First-principles data

According to N12-SX, Cd4Hf3SnO12 (No. 2) (+3% uniaxial strain parallel to [001]) has a calculated bandgap of 3.79 eV. At the DFT (r2SCAN) level, aluminium oxide (No. 194) shows a calculated bandgap of 5.26 eV. In experiments on Al2O3 (R-3c), the band gap is 9.0 eV. At the BLYP level, Ge2N2O (Cmc21) (-0.75% uniaxial strain along [100]) shows a calculated bandgap of 3.04 eV. At the vdW-DF-cx level, Hf4IrRh3As4 (P-43m) shows a calculated bandgap of 0.35 eV. At the hybrid DFT (HSE06) level, GeSi6C (R3m) shows a calculated bandgap of 0.00 eV. According to rSCAN, Co5Ru4 (I4/mmm) (on the lattice of Co5Pt4) has a calculated bandgap of 0.00 eV. According to DFT-PBEsol, Mg4ZnGa (No. 123) (+3% uniaxial strain parallel to [100]) has a calculated bandgap of 0.00 eV. At the MS2 level, PdPtAu7 (No. 162) shows a calculated bandgap of 0.00 eV. According to HSE06+D3(BJ), C14N2H6SeO (P1) has a calculated bandgap of 2.51 eV. According to HISS, thiourea (CH4N2S) phase VI (Pnma) (at 6 GPa) has a calculated bandgap of 4.36 eV. At the DFT (LDA) level, TiIrCoCu (No. 216) shows a calculated bandgap of 0.00 eV. According to DFT (r2SCAN), TaGeW2Si2 (No. 38) (under 20 GPa) has a calculated bandgap of 0.00 eV. According to HISS, YScTi2V2Ir4 (No. 21) (-3% biaxial strain parallel to (001)) has a calculated bandgap of 0.00 eV. According to DFT-PBEsol, W2Mo2CrN5 (No. 156) (under 10 GPa) has a calculated bandgap of 0.00 eV. At the hybrid DFT (HSE06) level, LaRhP (No. 194) shows a calculated bandgap of 0.00 eV. Measurements on LaRhP (phase not stated) find a band gap of 0 eV (a metal, no gap). At the hybrid DFT (HSE06) level, UNiSb (No. 194) shows a calculated bandgap of 0.00 eV.